crystal	symmetry	case	functional	remark	result	expt.
MgSr2TeO6	C2/m, #12	conduction-band electrons	HSE06 with spin–orbit coupling	-	600 K Seebeck coefficient when doped to 1e+18 carriers per cubic centimeter -474 uV/K; 600 K Seebeck coefficient when doped to 1e+19 carriers per cubic centimeter -279 uV/K; 600 K Seebeck coefficient when doped to 1e+20 carriers per cubic centimeter -111 uV/K	-
AlBa3P3	Cmce, #64	at 600 K	r2SCAN+rVV10	-	median mean free path (MFP) of heat-conducting phonons 19 nm; median heat-carrier speed 1.9 km/s; τ_median of heat-conducting phonons 7.7 ps	-
CaSr3S4	P4/mmm, #123	at 600 K	r2SCAN+rVV10	-	lattice thermal conductivity along the a axis 4.7 W/(m K); b-direction phonon thermal conductivity k_ph 4.7 W/(m K); lattice thermal conductivity κ_l in the c direction 3.4 W/(m K)	-
Ca3BaSi10O6N12	P1, #1	-	DFT (r2SCAN)	-	electron–LO-phonon coupling constant α_e 2.95; polaron binding energy for electrons 184 meV; Fröhlich α (holes) 5.32; hole polaron binding energy 343 meV; ⟨ħω_LO⟩ 59 meV	-
AlGa3Cu4Se8	P1, #1	-	DFT (r2SCAN)	signs depend on the cell's orientation	piezoelectric coefficient e31 0.00 C m⁻²; piezoelectric coefficient e32 0.01 C m⁻²; piezoelectric coefficient e33 -0.01 C m⁻²; piezoelectric coefficient e34 0.01 C m⁻²; piezoelectric coefficient e35 -0.01 C m⁻²; piezoelectric coefficient e36 0.00 C m⁻²	-
Sc2S3	P-1, #2	mobile holes (h⁺)	r2SCAN with spin–orbit coupling	-	maximum power factor divided by relaxation time at 300 K 6.7 ×10¹⁰ W/(m K² s); maximum power factor divided by relaxation time at 600 K 19 ×10¹⁰ W/(m K² s); maximum power factor divided by relaxation time at 900 K 33 ×10¹⁰ W/(m K² s)	-
o-SiP	-	mobile holes (h⁺)	r2SCAN with spin–orbit coupling	-	600 K Seebeck coefficient when doped to 1e+18 carriers per cubic centimeter 637 uV/K; 600 K Seebeck coefficient when doped to 1e+19 carriers per cubic centimeter 439 uV/K; 600 K Seebeck coefficient when doped to 1e+20 carriers per cubic centimeter 246 uV/K; 600 K Seebeck coefficient when doped to 1e+21 carriers per cubic centimeter 85 uV/K	-
Co3NiSi8	Pm-3m	Ni 2p core level, reference: NiAl, in space group 221	DFT (r2SCAN)	-	binding energy relative to the Fermi level 853.84 eV; binding energy shift ΔE_B 1.04 eV; initial-state BE shift 0.86 eV; core-level shift due to final-state effects 0.18 eV	-
YGe2	Cmmm, #65	-	DFT (r2SCAN)	-	plasma frequency ω_p 3.6 eV; square root of the mean-square Fermi velocity 0.63 ×10⁶ m/s; logarithmic moment ω_ln of the Eliashberg function 9.9 meV; coupling-weighted RMS phonon energy 13 meV; Eliashberg function moment 2∫ω α²F(ω) dω 110 meV²; λ-weighted median phonon energy 10 meV	-
tetragonal spinel NbZnLiO4	P4_322, #95	-	DFT (r2SCAN)	signs depend on the cell's orientation	piezoelectric constant d14 -1.6 pC/N	-
Ti2Cu2La2Ba2O11	P4/mmm, #123	-	r2SCAN and HSE06	-	centre of the most intense infrared absorption band 22 1/cm; integrated IR intensity (strongest peak) 4728 km/mol; ΣI_IR 23983 km/mol; maximum polar-mode LO frequency ω_LO 760 1/cm	-
α-Mg3Bi2	P-3m1	-	r2SCAN with spin–orbit coupling	The undoped crystal's own electrons and holes change the coefficient by 10 μV/K or more up to 10²⁰ per cm³ at 300 K, up to 10²⁰ at 600 K and up to 10²⁰ at 900 K, and the second set's often at heavier doping and lower temperature too. Those values, of which some even have their sign reversed, hang on the overlap, and on giving electrons and holes the same relaxation time. r2SCAN can close a real gap. HSE06 gives these bands no gap	undoped a-axis Seebeck coefficient at 300 K -71 uV/K; undoped a-axis Seebeck coefficient at 600 K -102 uV/K; undoped a-axis Seebeck coefficient at 900 K -117 uV/K; intrinsic S_cc(300 K) -26 uV/K; intrinsic S_cc(600 K) -44 uV/K; intrinsic S_cc(900 K) -54 uV/K	-
B2 RhAl	Pm-3m	-	DFT (r2SCAN)	-	λ_e-ph 0.12; Σλ_ν/λ for the three lowest phonon branches (ν = 1–3) 79 %; superconducting transition temperature 0.00 K; T_c (anisotropic) 0.00 K; phonon-enhanced Sommerfeld coefficient 1.1 mJ/(K² mol of formula units); electronic density of states N(E_F) for both spin directions 0.22 per eV per atom	-
double perovskite FeNaCs2Cl6	-	-	r2SCAN+U+rVV10	without LO-TO splitting	highest Γ-point phonon frequency 297 1/cm	highest zone-centre phonon = 299.7 cm⁻¹ (single crystal, 110 K, polarised Raman scattering)
ZrZnCa2S5	Cmc2_1, #36	-	DFT (r2SCAN)	-	highest electromechanical coupling k² in the thickness-shear mode 0.8 %; maximum effective transverse piezoelectric stress constant of a clamped thin film 0.22 C m⁻²; max. energy harvesting FoM 0.26 GPa	-
NdEr3S6	P21/m	-	DFT (r2SCAN)	-	centre of the most intense infrared absorption band 187 1/cm; integrated IR intensity (strongest peak) 1503 km/mol; ΣI_IR 4854 km/mol; maximum polar-mode LO frequency ω_LO 354 1/cm	-